DFT results

When AlBN2 [P-4m2] (-2% biaxial strain in the (110) plane) is calculated with HSE06@PBE, the calculated smallest valence-to-conduction band gap at the same k-point is 4.273 eV. We ran rSCAN on YGaN₂ [No. 115] (under an applied pressure of 2.5 GPa) and found that its calculated smallest valence-to-conduction band gap at the same k-point is 2.251 eV. When c-BP (under uniaxial strain of -1% in the [111] direction) is calculated with GW (G0W0 from PBE), the calculated smallest valence-to-conduction band gap at the same k-point is 4.211 eV. Experiment gives BP (F-43m) a smallest direct gap of 4.25 eV (film, photo- and electroreflectance). When wurtzite AlN (biaxially strained by +0.5% in the (101̄0) plane) is calculated with PBEsol, the calculated smallest valence-to-conduction band gap at the same k-point is 4.038 eV. Experimentally, unstrained AlN (2H wurtzite, P63mc) has a band gap of 6.3 eV (direct). We ran HSE06@PBE on GaBP2 [P-4m2] and found that its calculated smallest valence-to-conduction band gap at the same k-point is 1.411 eV. When stishovite (SiO₂) [No. 136] (under uniaxial strain of -2% in the [110] direction) is calculated with PBEsol, the calculated smallest valence-to-conduction band gap at the same k-point is 5.532 eV. In experiments on unstrained SiO2 (P42/mnm), the optical gap is 8.75 eV (single crystal, 290 K, optical absorption threshold). We ran HSE06@PBE on BeZnS₂ [No. 160] (under uniaxial strain of +1% in the [0001] direction) and found that its calculated smallest valence-to-conduction band gap at the same k-point is 4.449 eV. We ran PBEsol on 3R-CuAlO₂ (biaxially strained by +0.5% in the (0001) plane) and found that its calculated smallest valence-to-conduction band gap at the same k-point is 2.507 eV. We ran HSE06@PBE on LiBeAs [No. 129] (lattice parameters set to LiBeP values) and found that its calculated smallest valence-to-conduction band gap at the same k-point is 2.013 eV. When zinc-blende BAs (biaxially strained by +2.4% in the (110) plane) is calculated with AM05, the calculated smallest valence-to-conduction band gap at the same k-point is 2.764 eV. Experiment gives unstrained BAs (zinc blende, F-43m) a smallest direct gap of 4.12 eV (300 K, spectroscopic ellipsometry). When SrGaSnH [No. 156] (under uniaxial strain of +4.5% in the [0001] direction) is calculated with GLLB-SC, the calculated smallest valence-to-conduction band gap at the same k-point is 0.881 eV. When cubic F₂Pb is calculated with WC, the calculated smallest valence-to-conduction band gap at the same k-point is 4.366 eV. Experiment gives it a band gap of 5.0 eV (CaF2 type, approximate). We ran GW (G0W0 from PBE) on B1 SrTe (biaxially strained by +2.4% in the (110) plane) and found that its calculated smallest valence-to-conduction band gap at the same k-point is 3.447 eV. When unstrained SrTe (Fm-3m) is measured, the smallest direct gap is 3.6 eV (optical spectroscopy). We ran PBE0 on CdPbS₂ [No. 115] and found that its calculated smallest valence-to-conduction band gap at the same k-point is 2.565 eV. We ran PBE on diamond cubic Si [No. 227] and found that its calculated smallest valence-to-conduction band gap at the same k-point is 2.646 eV. In experiments on Si (Fd-3m), the smallest direct gap is 3.4 eV (diamond, approximate). When half-Heusler ScPdSb [No. 216] (under an applied pressure of 6 GPa) is calculated with HSE06, the calculated smallest valence-to-conduction band gap at the same k-point is 1.631 eV.